Computed values

Formula  Space group  System  Functional  Remark  Result  measured
BiF3  Fm-3m  started as P-43m  SevenNet-0+D3(BJ) (machine-learned potential)  -  volume 11.6 Å³ per atom  volume 12.09 Å³/atom (295 K, diffraction)
AlCoSc  Amm2, orthorhombic  -  PBE  -  net moment 0.05 μB per atom  -
RuIr2VO8  Cmm2  -  revPBE  -  density of states within about 0.4 eV of the Fermi level 0.536 states/eV per atom; spin polarisation near the Fermi level 15.64 %; largest spin moment on one atom 0.779 μB  -
NiPt2Fe  Pmmm, orthorhombic  -  PBEsol  -  volume 13.1 Å³ per atom  -
Al7InN8  P3m1, trigonal  -  PBE  -  calculated smallest direct gap 1.459 eV  -
SnGe9  Imm2, orthorhombic  +2.25% uniaxial strain along [100]  PBEsol  -  volume 24.3 Å³ per atom  -
cubic perovskite PbCsBr3  -  -  WC  -  volume 40.6 Å³ per atom  volume 40.45 Å³/atom (diffraction)
Mg3CdSeTe3  Pmm2, orthorhombic  -  r²SCAN  -  calculated band gap 2.27 eV  -
Pb2ZrSnO6  Pmm2  on the lattice of Pb2TiSnO6  PBEsol  -  calculated band gap 2.32 eV  -
SnSi3C4  Amm2, orthorhombic  +3% uniaxial strain along [001]  GFN1-xTB (tight binding)  -  energy relative to the unstrained cell 6.948 meV/atom; uniaxial stress, positive in tension 6.474 GPa  -
Pt3NiSi4  Pm  -  revPBE  -  density of states within about 0.2 eV of the Fermi level 0.299 states/eV per atom  -
BiFeO3  R3c  -0.5% biaxial strain in the (0001) plane  LDA  not the ground state  net moment 0.62 μB per atom  BiFeO3 (perovskite): saturation moment per atom 0.01 μB (in a saturating field, 5 K, weak ferromagnetism of canted antiferromagnet, epitaxial film, SQUID magnetometry)
V2TiWO8  Pm, monoclinic  -  RPBE  -  density of states within about 0.4 eV of the Fermi level 0.369 states/eV per atom; spin polarisation near the Fermi level 75.05 %; largest spin moment on one atom 1.555 μB  -
Si3As4  P63/m  -  PBE+D2  -  volume 24.9 Å³ per atom  -
Ga2TeS  P-6m2  -0.75% biaxial strain in the (0001) plane  PBE+D3(BJ)  -  volume 25.4 Å³ per atom  -
MnCu2SiTe4  I-42m, tetragonal  at 4 GPa  PBEsol  -  lattice constant a 5.884 Å; lattice constant c 11.42 Å; density 6.054 g/cm³; mean distance to the nearest neighbour 2.505 Å; mean distance from the Mn site to its 4 nearest neighbours 2.603 Å  -
HfZr2N3  Immm, orthorhombic  -  r²SCAN  -  density of states within about 0.2 eV of the Fermi level 0.316 states/eV per atom  -
SnVSe4  -  free-standing 2D crystal, -1% uniaxial strain along a shortest lattice vector  LDA  doubtful  largest spin moment on one atom 0.000 μB  -
Fe2B  I4/mcm, tetragonal  -  PET-OMat-S (machine-learned potential)  -  energy of formation -0.31 eV per atom  formation enthalpy -17 kcal/mol, or -0.246 eV/atom (298 K)
Pb2SeS  P-4m2, tetragonal  -  MACE-MPA-0 (machine-learned potential)  -  volume 38.6 Å³ per atom  -
MgScGaO4  R3m  +1.5% uniaxial strain along [0001]  LDA  -  calculated smallest direct gap 3.266 eV  -
K2NaScF6  P4/mmm  +1.6% biaxial strain in the (110) plane, other dimensions held  PET-OMat-S (machine-learned potential)  -  energy relative to the unstrained cell 2.541 meV/atom; mean in-plane stress, positive in tension 1.502 GPa  -
ZrCl4  P2/c, monoclinic  +2.4% biaxial strain in the (010) plane  LDA  -  calculated band gap 3.44 eV  -
Ni2Fe3  Fmmm, orthorhombic  -  PET-OMat-S (machine-learned potential)  -  volume 11.3 Å³ per atom  -